- Hf3ZrSe8 [P2/m], Sb substituting for Se (site 3 of 4), 1 in 16: SCAN (remark: doubtful) net spin moment of the cell 0.481 μB, largest spin moment on one atom 0.102 μB
- Ir3Ge7-type Mo3Sb7, As_Sb (7-fold site), site fraction 1/28: DFT (LDA) substitution energy -0.16 eV
- Rb2NiTe2 [Immm], (010) surface plane, 8.2 Å thick film: DFT-PBE mean distance to the nearest neighbour 2.909 Å, distance between the film's outermost nuclei 6.710 Å, shortest distance between two atoms 2.557 Å
- ordered Ge0.5Si0.5C [P-4m2], Si_C[0], 32-atom host supercell, chemical potentials taken from the elemental phases: DFT-PBE formation energy 3.00 eV
- TiIn [P-6m2], (11-20) surface plane, 9.3 Å thick film: DFT (r2SCAN) calculated band gap 0.00 eV
- Fe2Ni [I4/mmm], V_Fe[0], 27-atom host supercell: DFT (r2SCAN) density of states within about 0.4 eV of the Fermi level 0.666 states/eV per atom, spin polarisation near the Fermi level -59.09 %, net spin moment of the cell 54.23 μB, largest spin moment on one atom 3.034 μB
- Ta3CN2 [Amm2], (010) surface plane, 4.6 Å thick film: DFT-PBEsol mean distance to the nearest neighbour 2.015 Å, distance between the film's outermost nuclei 3.501 Å, shortest distance between two atoms 1.996 Å
- Li2InGa2As [P3m1]: DFT-PBEsol lattice constant a 4.391 Å, lattice constant c 6.870 Å
- ordered InAs0.5Sb0.5 [R-3m], (11-20) surface plane, 4.1 Å thick film: DFT-PBE surface energy 0.33 J/m²
- WZ InP, (11-20) surface plane, 8.4 Å thick film: DFT (r2SCAN) electron affinity 3.76 eV; vs observed: InP (cubic, F-43m): electron affinity = 4.38 eV
- Mg3Tm [Pm-3m], (111) surface plane, 5.4 Å thick film: DFT-PBEsol calculated band gap 0.00 eV
- trigonal Te, V_Te[0], 27-atom host supercell: PBE+D3(BJ) mean outward shift of the defect site's first shell of neighbours -0.221 Å, largest shift of a host atom 0.231 Å
- NaCl-type AgI: GFN1-xTB (tight binding) volume 28.9 Å³ per atom; vs observed: AgI (P6mm): volume = 34.45 Å³/atom (diffraction)
- ordered In0.25Ga0.25Al0.5N [P1]: r2SCANh calculated band gap 2.97 eV
- fluorite-type NiSi2, V_Si[0], 24-atom simulation cell, Si-rich chemical potentials: PET-OMat-S (machine-learned potential) formation energy 0.90 eV
- CdI2-type HfSe2, nanosheet, layer count 1: MS2 ionization energy 5.73 eV
- ordered Al0.25Ga0.75P0.5As0.5 [Pm]: GFN1-xTB (tight binding) transverse speed of sound in a polycrystal 2.857 km/s, elastic Debye temperature 334.1 K
- InS [P63/mmc], nanosheet, layer count 1: vdW-DF-C09 ionization energy 6.41 eV
- ZnSiN2 [R3m], (11-20) surface plane, 9.2 Å thick film: AM05 calculated band gap 1.20 eV
- ordered Mg1.5Zn0.5Sn0.5Si0.5O4 [R3m]: DFT (r2SCAN) formation energy -2.51 eV per atom
- LiAg3Cl4 [C2/m], (100) surface plane, 6.4 Å thick film: DFT-PBE mean distance to the nearest neighbour 2.528 Å, distance between the film's outermost nuclei 3.975 Å, shortest distance between two atoms 2.481 Å
- K2Pb2Si2O7 [P-3]: DFT-PBE electron effective mass 0.56 electron masses
- O1-CoO2 [P-3m1], nanosheet, layer count 1: r2SCAN+D3(BJ) work function 8.09 eV
- AgIr [P4/mmm]: DFT-PBE (remark: doubtful) magnetic moment 0.00 μB per atom